Computed values

| formula | space group | system | functional | remark | calculated bandgap energy [eV] | experiment |
|---|---|---|---|---|---|---|
| rocksalt LaP | - | - | HSEsol | doubtful: the gap is so narrow that the bands may be crossed or inverted | 0.06 | - |
| Nb5Mo3 | P4/mmm | at p = 4.5 GPa | HSE | - | 0.00 | - |
| BeZn3Se4 | Pm | (010) biaxial strain, ε = +2.4% | GGA-PBEsol | - | 1.42 | - |
| Nb2PtNi | I4/mmm | - | HSE | - | 0.00 | - |
| VRhGe | F-43m | cell parameters taken from VCoGe | HSE | - | 1.19 | - |
| CaCdV2O7 | C2 | - | GGA-PBEsol | - | 2.83 | - |
| In2SnCl2Br2 | C2/m | - | M08-HX | - | 4.05 | - |
| LiScRhSb | F-43m | - | HSE | - | 1.19 | - |
| open-framework Si (Si24) | Cmcm | +0.8% uniaxial strain along [010] | BEEF-vdW | - | 0.69 | unstrained Si (Cmcm): band gap = 1.29 eV (powder, optical absorption edge) |
| MoCuAl | P4/nmm | - | OFR2 | - | 0.00 | - |
| ordered Mg0.75Cd0.125Zn0.125O | P4/mmm | - | GGA-PBEsol | - | 1.28 | - |
| Pb3ZnSTe3 | Amm2 | - | PBEsol0 | - | 1.72 | - |